DFT results

Janus SnSSe (P3m1), sheet, 3 layers; revPBE+D3(BJ) (remark: doubtful); ionization potential: 5.54 eV
FeAsS (P21/c); DFT (LDA); calculated band gap: 0.80 eV [measured: band gap 0.78 eV]
ScAlN2 (P4/mmm), neutral Al vacancy, 32-atom cell, from the pure elements; DFT-PBEsol; formation energy: 6.45 eV
monoclinic KO3Cl; PBE0@PBE; calculated smallest direct gap: 8.026 eV [measured: band gap 8.0 eV (reflection and photoemission yield spectra)]
Hf1 Nb1 S6 Zr1 (Cm); PBE+D3(BJ); volume: 20.3 Å³ per atom
LaScNb2O8 (C2); DFT (LDA); formation energy: -3.40 eV per atom
Hf1 S3 Se1 Sn1, free-standing 2D crystal; DFT-PBE; electron affinity: 6.18 eV
Si4 Ti1 Zr1(010) slab (Pmmn), thickness t = 7.2 Å; PBE+rVV10L; density of states within about 0.2 eV of the Fermi level: 0.356 states/eV per atom
Ni1 Pd1 (C2/m), neutral Vac_{Pd} defect (next to 10 Ni and 2 Pd), supercell of 24 atoms, under nickel-rich conditions; revPBE (remark: doubtful: it includes the strain energy of another functional's geometry); formation energy: 1.31 eV
S1 Te1 Zn2(11-20) slab (R3m), thickness t = 4.0 Å; DFT-PBE; calculated band gap: 2.94 eV [measured: bulk ZnS0.5Te0.5 (alloy): band gap 2.36 eV]
Ge2 N8 Si3 Sn1 (Pm), Bi_{Si} defect (site 1 of 3), 1 in every 6 substituted; optB86b-vdW (remark: doubtful); net spin moment of the cell: 0.499 μB; largest spin moment on one atom: 0.088 μB
F8 Pd1 Pt1(100) slab (C2), thickness t = 10.1 Å; DFT (LDA); work function: 8.87 eV
LiO4Br, S substituting for Br in a sheet, 1 in 4; DFT-PBEsol; lattice constant a: 4.380 Å; height between the outermost atoms: 1.907 Å; mean distance from the doped site to its 4 nearest neighbours: 1.481 Å; change in area per atom: -1.239 %
Al3 Ga2 In1 N6 (Cm), neutral Vac_{N} defect (site 2 of 6), relative to the pure elements, supercell of 36 atoms; DFT-PBE; formation energy: 4.37 eV
Ga3PAs2 (Imm2), (010) surface, 12.0 Å film; DFT-PBE; calculated band gap: 1.05 eV
Ba2 Co1 H6 O6 (P21/c), neutral Vac_{H} defect (site 3 of 3), relative to the pure elements, supercell of 30 atoms; DFT-PBE; formation energy: 0.76 eV
In1 N4 Sc1 Y2(100) slab (I4/mmm), thickness t = 11.9 Å; DFT-PBE; calculated band gap: 0.34 eV
2H-MoS2, neutral Vac_{Mo} defect, supercell of 24 atoms, under sulfur-rich conditions; DFT (LDA) (remark: doubtful: it includes the strain energy of another functional's geometry); formation energy: 3.86 eV
B3 ZnO; MACE-MPA-0 (machine-learned potential); shear modulus (Hill average): 41.40 GPa; Young's modulus (Hill average): 112.2 GPa; elastic constant C11: 157.8 GPa; elastic constant C12: 115.2 GPa; elastic constant C44: 64.55 GPa; Poisson's ratio (Hill average): 0.355 [measured: ZnO (P63mc): shear modulus 45.6 GPa (polycrystal, 298 K), Young's modulus 119 GPa (ceramic, 298 K, 0.5% porosity); ZnO (hexagonal, P63mc): Poisson's ratio 0.358 (293 K, polycrystal average from single-crystal data)]
Si5 Sn1 (P21/m), neutral Vac_{Si} defect (site 1 of 5), calculated in a cell of 24 atoms; DFT-PBEsol; calculated gap between filled and empty levels: 0.000 eV
Mg3 O4 Zn1(11-20) slab (P3m1), thickness t = 4.8 Å; DFT (LDA); surface energy: 1.52 J/m²
Ge3 Si1(10-10) slab (P63mc), d_slab = 6.8 Å, hydrogen termination; HSE06@PBE; ionization potential: 4.91 eV
Ga1 In1 P2(100) slab (Pmn21), thickness t = 8.1 Å; PBEsol+D3(BJ); electron affinity: 3.80 eV
R-Nb2O5(100) slab (C2/m), thickness t = 12.9 Å; HSE06@PBE; ionization potential: 7.00 eV [measured: Nb2O5 (phase not stated): ionisation energy 7.79 eV]
Ag1 Cl2 Li1(10-10) slab (R-3m), thickness t = 8.6 Å; LDA (VWN); calculated band gap: 1.80 eV
In1 N4 Sc3 (P4/mmm), O_{N} defect (site 2 of 3), doped at 1 in 16, biaxially strained by -2.4% in the (001) plane; DFT-PBE; lattice constant a: 4.462 Å; lattice constant c: 4.645 Å; mean distance from the doped site to its 6 nearest neighbours: 2.310 Å; change in volume per atom: -0.144 %
ZnSiN2 (P3m1), (11-20) surface, 4.6 Å film; DFT-PBE; surface energy: 1.22 J/m²
Mg1 O2 Zn1(11-20) slab (R-3m), thickness t = 6.1 Å; DFT-PBEsol; electron affinity: 3.89 eV
zincblende GaN(110) slab (F-43m), thickness t = 6.3 Å; PBEsol+D3(BJ) (remark: doubtful: it includes the strain energy of another functional's geometry); surface energy: 2.46 J/m²
MnP2GeSe6, neutral Se vacancy in a sheet, 30-atom cell; DFT-HSE06; calculated widest gap near the Fermi level: 1.712 eV; calculated gap between filled and empty levels: 1.712 eV; net spin moment of the cell: 15 μB; largest spin moment on one atom: 4.428 μB
O4 Si1 Zr1 (C2), Ga_{Si} defect, doped with 16.7% gallium; DFT-r2SCAN; lattice constant a: 9.915 Å; lattice constant b: 4.133 Å; lattice constant c: 9.841 Å; mean distance from the doped site to its 4 nearest neighbours: 1.851 Å; change in volume per atom: 2.826 %
fcc Ir(001) slab, thickness t = 21.1 Å; revPBE; density of states within about 0.2 eV of the Fermi level: 1.057 states/eV per atom